Compound & Space group & observed & Theory & Remark & Result \\
\hline
LaCo2GeP & No. 107 & - & hybrid DFT (HSE06) & doubtful: it includes the strain energy of another functional's geometry & ΔE_f -0.75 eV/atom \\
WMo2S2Se4 & No. 8 & - & HSE06+D3(BJ) & - & V/N 18.1 Å³/atom \\
Nb3Mo & No. 225 & Nb3Mo (alloy, Im-3m): electron–phonon coupling constant = 0.573 (by McMillan's formula, McMillan formula) & DFT (r2SCAN) & - & electron-phonon mass enhancement parameter λ 0.838; electronic mean free path at room temperature 4.925 nm \\
BaSrPd2As2 & No. 164 & - & optB88-vdW & - & ΔE_f -1.00 eV/atom \\